DFT-r2SCAN predicts that tetragonal Rh₃Sn (I4/mmm) has a ΔEf of -0.3 eV atom⁻¹.
PBEsol+DMFT at 600 K, paramagnetic predicts that tetragonal CoGa₂S₄ (I-4) has a maximum DMFT instantaneous local moment √⟨m_z²⟩ of 2.83 μB, a DMFT long-time local moment along one axis in the paramagnetic state, maximum over sites of 2.8 μB and a calculated energy gap of the paramagnetic state from dynamical mean-field theory of 2.6 eV.
r2SCAN+U predicts that monoclinic MnO₄V (Cm) has a mean atomic volume of 11 Å³/atom.
DFT-r2SCAN gives trigonal AuK₃N₆ (P-3m1) a high-frequency dielectric constant ε∞ (r2SCAN) of 2.86.
DFT-r2SCAN gives cubic Ba₂H₆MnRe (Fm-3m) a mean atomic volume of 13 Å³/atom.
r2SCAN+rVV10 gives cubic ordered Cs₀.₅Rb₀.₅PaS₃ (Fm-3m) a mean atomic volume of 29 Å³/atom.
DFT-r2SCAN gives triclinic Pt₃SiTh₂ (P-1) a mean atomic volume of 21 Å³/atom.
r2SCAN+rVV10 gives monoclinic Ni₂Se₄V (C2/m) a highest magnetic moment on any atom of 1.58 μB, a magnetization of 0.00 T and an absolute spin polarisation at the Fermi level of 0.0 %.
DFT-r2SCAN predicts that Hf5TaOs3Cu (P4/nmm) has a modulus of elasticity in shear of 68 GPa and an elastic modulus (E) of 182 GPa.
DFT-PBE gives K4ZnP2 (R-3m) a mass density of 1.93 g cm⁻³, a formation energy ΔEcp relative to the most competing phases of -78 meV per atom and an energy of cohesion of 2.07 eV atom⁻¹.
r2SCAN+rVV10 predicts that AgSn3Te4 (Pm-3m) has a mean atomic volume of 30 Å³/atom.
DFT-r2SCAN gives orthorhombic NiSr₆Zn₃ (Immm) a highest magnetic moment on any atom of 0.17 μB, a magnetization of 0.01 T, an absolute spin polarisation at the Fermi level of 5 % and a FM stabilisation energy against the most favourable competing order of 0.0 meV per magnetic atom.
DFT-r2SCAN predicts that orthorhombic AuGaSc (Pnma) has a ΔEf of -0.8 eV atom⁻¹.
DFT-HSE06 predicts that Th7Sb4Te8 (Pm) has a calculated band gap of 0.0 eV.
r2SCAN+U gives orthorhombic Cr₃Fe₂O₁₂ (Pbcn) a mass density of 3.06 g cm⁻³ and a formation energy ΔEcp relative to the most competing phases of -26 meV per atom.
diffusion Monte Carlo on cohesion (with LDA's fixed nodes, against r2SCAN+rVV10) gives Be3P2 (I41/acd) a change in cohesive energy on going from DFT to diffusion QMC of -0.53 eV atom⁻¹.
DFT-r2SCAN gives hexagonal F₇InLuRb (P6₃) a mass density of 5.27 g cm⁻³, a formation energy ΔEcp relative to the most competing phases of 52 meV per atom and an energy of cohesion of 4.84 eV atom⁻¹.
DFT-r2SCAN predicts that orthorhombic AlB₄Cr₃ (Pmmm) has a mean atomic volume of 9 Å³/atom. In the lab, AlB4Cr3 (Pmmm) shows a volume of 8.83 Å³/atom (diffraction).
r2SCAN+rVV10 predicts that rhombohedral Br₂Cs₆OTe (R3) has a mass density of 3.78 g cm⁻³, a formation energy ΔEcp relative to the most competing phases of 142 meV per atom and an energy of cohesion of 2.75 eV atom⁻¹.
DFT-PBE gives cubic ErTl₃ (Pm-3m) a ΔEf of -0.2 eV atom⁻¹.
DFT-PBE gives rhombohedral CoFe₃Lu₂ (R-3m) a calculated band gap of 0.0 eV.
r2SCAN+rVV10 gives hexagonal AlF₆LiRb₂ (P6₃mc) a calculated band gap of 8.6 eV.
DFT-r2SCAN gives rhombohedral Ba₇Gd₂O₁₀ (R-3m) a calculated band gap of 2.5 eV.
r2SCAN+rVV10 predicts that tetragonal BiPoU (I4/mmm) has a net spin moment of 0.0 Bohr magnetons per atom.